DFT results

When 2H-MnBaO3 (P6_3/mmc) is calculated with PBEsol (remark: not the ground state; doubtful: it includes the strain energy of another functional's geometry), the formation energy is -2.49 eV per atom.
When tetragonal GaTh2(100) surface (I4/mcm) (film 11.2 angstroms in thickness) is calculated with PBEsol, the work function is 3.05 eV.
We ran r2SCAN on an isolated sheet of orthorhombic SnTiSe4 (Pmn2_1) (thickness 1 layer) (remark: doubtful: it includes the strain energy of another functional's geometry) and found that its formation energy is -0.77 eV per atom.
We ran MACE-MPA-0 (machine-learned potential) on a neutral missing palladium atom (VPd) in orthorhombic PdPtGeSi (Pmc2_1) (relative to the pure elements, supercell of 32 atoms) and found that its formation energy is 1.65 eV.
We ran SevenNet-0 (machine-learned potential) on a neutral missing molybdenum atom (VMo) in hexagonal MoSiC2 (P6_3mc) (relative to the pure elements, supercell of 32 atoms) and found that its formation energy is 3.92 eV.
We ran PBEsol on Pd3Ir2PtGe3 (Pm) and found that its density of states within about 0.4 eV of the Fermi level is 0.523 states/eV per atom and its energy of mixing from PdPtGe and PdIrGe in the Pm structure is -12.89 meV/atom.
When a sheet of Hf3ZrS8 (P-3m1) (1 layer) is calculated with PBE+D3(BJ), the calculated band gap is 1.15 eV.
We ran r2SCAN on rhombohedral ordered CdS0.8Se0.2(11-20) surface (R3m) (film 6.2 angstroms in thickness) and found that its calculated band gap is 2.12 eV.
We ran r2SCAN on rhombohedral Zr2Hf2CN3 (R3m) and found that its density of states within about 0.4 eV of the Fermi level is 0.270 states/eV per atom.
When Si substituting for Ga in Th2GaH4 (I4/mcm) (1 in 6) is calculated with PBEsol (remark: doubtful: the average over energy may be far from the value at the Fermi level itself, and can even change the other way), the density of states within about 0.4 eV of the Fermi level is 0.288 states/eV per atom.
We ran PBEsol on Zn4SSeTe2 (Cm) and found that its lattice constant a is 7.092 Å, its lattice constant b is 4.105 Å, its lattice constant c is 13.57 Å, its density is 5.359 g/cm³, its mean distance to the nearest neighbour is 2.458 Å and its mean distance from Zn to its 4 nearest neighbours is 2.512 Å.
When an isolated sheet of monoclinic ordered BiSbS1.5Te1.5 (Cm) (thickness 1 layer) is calculated with PBE+D3(BJ), the electron affinity is 4.52 eV.
When orthorhombic RuMoSr4O8 (Cmmm) is calculated with PBEsol+U (remark: doubtful: it includes the strain energy of another functional's geometry), the energy of mixing from Sr2RuO4 and Sr2MoO4 in the I4/mmm structure is -71.58 meV/atom.
When Cd2MgZnS2Se2 (Fmm2) is calculated with PBE, the volume is 25.5 Å³ per atom.
When tetragonal Al2CuRu (P4/mmm) is calculated with PBEsol, the lattice constant a is 3.040 Å, the lattice constant c is 5.648 Å, the density is 6.954 g/cm³, the mean distance to the nearest neighbour is 2.561 Å and the shortest distance between two atoms is 2.550 Å.
When monoclinic SnIn6(100) surface (C2/m) (film 11.2 angstroms in thickness) is calculated with PBEsol, the work function is 4.01 eV.
We ran PBE+D3(BJ) on a sheet of Y2GeI2 (R-3m) (2 layers) and found that its cleavage energy is 0.26 J/m².
We ran PBE on B3 AlAs(110) surface (film 6.1 angstroms in thickness) and found that its calculated band gap is 0.34 eV. Experiment gives bulk AlAs (cubic, F-43m) a band gap of 2.16 eV (indirect).
When orthorhombic ordered K0.5Na0.25Li0.25AuS (Imm2) is calculated with PBE (remark: doubtful), the hole mass (harmonic mean over directions) is 1.052 m_e.
When a zinc-on-indium substitution (ZnIn) in chalcopyrite InCuTe2 (1 of 8 replaced) is calculated with MACE-MPA-0 (machine-learned potential), the substitution energy is -0.06 eV.
When trigonal MoHfCN (P3m1) is calculated with LDA, the elastic constant C13 is 135.1 GPa, the elastic constant C33 is 809.6 GPa and the elastic constant C44 is 160.2 GPa.
We ran rVV10 on Nb4C3N (Pm-3m) (remark: doubtful: the cell and its end members may not have kept one structure) and found that its energy of mixing from NbC and NbN in the Fm-3m structure is -16.67 meV/atom.
We ran MACE-MPA-0 (machine-learned potential) on rock-salt SnAs(110) surface (Fm-3m) (film 10.1 angstroms in thickness) and found that its surface energy is 0.45 J/m².
When orthorhombic ScLa3(100) surface (Imm2) (film 7.2 angstroms in thickness) is calculated with AM05 (remark: doubtful: it includes the strain energy of another functional's geometry), the surface energy is 1.03 J/m².
When monoclinic Si8GeCSn6 (Cm) is calculated with LAK, the density of states within about 0.4 eV of the Fermi level is 0.156 states/eV per atom.
We ran PBE on Al substituting for Si in Si4Ge3C (P-43m) (1 in 16) and found that its substitution energy is -0.04 eV.
When tetragonal TaZr2C3(001) surface (I4/mmm) (film 6.9 angstroms in thickness) is calculated with PBEsol, the surface energy is 1.76 J/m².
When hexagonal AlAg(11-20) surface (P-6m2) (film 4.5 angstroms in thickness) is calculated with PBE, the work function is 4.41 eV.
When rock-salt KCl(110) surface (film 15.8 angstroms in thickness) is calculated with PBE+D3(BJ)-ATM, the ionization potential is 5.79 eV. In experiments on KCl (Fm-3m), the ionisation energy is 8.6 eV (slow-electron absorption).
We ran revTPSS on Sn substituting for In (site 1 of 2) in In2Te5 (Cmc21) (25% Sn) and found that its calculated gap between filled and empty levels is 0.000 eV.
We ran PW91 on C40 TaSi2(0001) surface (film 4.4 angstroms in thickness) and found that its density of states within about 0.2 eV of the Fermi level is 0.596 states/eV per atom.
We ran LDA on tetragonal Zn2NiMn(110) surface (P4/mmm) (film 7.4 angstroms in thickness) and found that its density of states within about 0.2 eV of the Fermi level is 0.727 states/eV per atom, its spin polarisation near the Fermi level is -32.87 % and its largest spin moment on one atom is 2.905 μB.